First-principles data

Formula & Symmetry & System & Functional & V/N [Å3/atom] & expt. \\
\hline
Hf1 Si4 Ta2 Ti1 & Pmm2, No. 25 & - & GGA-PBE & 16.3 & - \\
ordered In$_{0.5}$Ga$_{1.5}$O$_{3}$ & Cm, No. 8 & - & GGA-PBE & 11.8 & - \\
zinc-blende ZnSe & F-43m & - & LDA & 21.8 & volume = 22.76 Å³/atom (diffraction) \\
In1 N8 Sc3 Y4 & P2/m, No. 10 & -1% uniaxial strain along [001] & GGA-PBEsol & 12.8 & - \\
B4 N3 P1 & P-6m2, No. 187 & - & PBEsol+D3(BJ) & 10.2 & - \\
Cu1 Sb2 Si1 & P4/mmm, No. 123 & - & GGA-PBE & 20.9 & - \\
ordered Sn$_{0.5}$Ge$_{0.5}$O & P4/nmm, No. 129 & - & LDA & 14.9 & - \\
O8 Si1 Sn2 W1 & R3m, No. 160 & at 0.5 GPa & PET-MAD-S 1.6 (machine-learned potential) & 26.0 & - \\
Co1 F6 Li1 Pd1 & P4$_{2}$nm, No. 102 & - & PBE+U & 11.9 & - \\
Co9 Ta2 W1 & R3m, No. 160 & +0.75% uniaxial strain along [0001] & EAM (force field) & 12.3 & - \\
ordered In$_{0.5}$Ga$_{0.5}$Te & I222, No. 23 & at 2 GPa & r²SCAN & 28.9 & - \\
O5 Ta2 & Cmmm, No. 65 & -1% biaxial strain in the (100) plane & PET-OMat-S+D3(BJ) (machine-learned potential) & 13.8 & unstrained O5 Ta2 (Pmmm): volume = 12.73 Å³/atom (diffraction) \\
C3 Mo2 Si1 Ti2 & P6$_{3}$/mmc, No. 194 & -2.4% biaxial strain in the (0001) plane & SevenNet-0 (machine-learned potential) & 11.5 & - \\
C8 Hf2 Ta3 V3 & Pm, No. 6 & +1% biaxial strain in the (100) plane & GGA-PBEsol & 10.8 & - \\
Se1 Ti1 & P6$_{3}$/mmc, No. 194 & +1.2% biaxial strain in the (0001) plane & rev-vdW-DF2 & 17.3 & unstrained Se1 Ti1 (P63/mmc): volume = 17.06 Å³/atom (diffraction) \\
B7 N6 Sb1 & I-4m2, No. 119 & - & SevenNet-l3i5 (machine-learned potential) & 7.3 & - \\
ordered Ga$_{0.25}$Al$_{0.75}$As & Amm2, No. 38 & +3% uniaxial strain along [100] & GFN1-xTB (tight binding) & 22.5 & - \\
Ca2 O6 Sc1 Ta1 & Pmm2, No. 25 & - & LDA & 12.5 & - \\
Al5 Cu1 Mo1 W1 & P4/mmm, No. 123 & +1.6% biaxial strain in the (001) plane & LDA & 14.4 & - \\
B2 Mn1 & P6/mmm, No. 191 & +0.8% biaxial strain in the (0001) plane & PET-OMat-S (machine-learned potential) & 7.6 & unstrained B2 Mn1 (P6/mmm): volume = 7.92 Å³/atom (diffraction) \\
Cd1 O3 Zr1 & R3c, No. 161 & - & vdW-DF2 & 14.1 & - \\
LaBi2 & Cmce & - & PET-OMat-S (machine-learned potential) & 33.5 & - \\
Al1 In2 O4 Sc1 & P-3m1, No. 164 & - & GGA-PBE & 13.5 & - \\
Li3As & P6/mmm & - & LDA & 20.8 & Li3As (P63/mmc): volume = 16.27 Å³/atom (diffraction) \\
Al8 Mo1 Ti3 & Imm2, No. 44 & - & GGA-PBEsol & 15.4 & - \\
MgReN2 & P63/mmc & - & r²SCAN & 9.8 & - \\
Hf2 K1 La1 O6 & Amm2, No. 38 & - & MACE-MPA-0 (machine-learned potential) & 14.1 & - \\
Hf1 S6 Sn1 Sr2 & C2/m, No. 12 & at 1.5 GPa & PET-OMat-S (machine-learned potential) & 23.8 & - \\
Mo3 Ru5 & Pmm2, No. 25 & -3% biaxial strain in the (001) plane & r²SCAN & 13.9 & - \\
P1 W1 & Fm-3m, No. 225 & - & PET-OMat-S (machine-learned potential) & 15.4 & P1 W1 (Pnma): volume = 14.39 Å³/atom (diffraction) \\
HfZr3O8 & P1 & -3% uniaxial strain along [001] & GGA-PBE & 11.7 & - \\
Al1 Ga2 N4 Sb1 & Pm, No. 6 & - & PET-MAD-S 1.6 (machine-learned potential) & 12.5 & - \\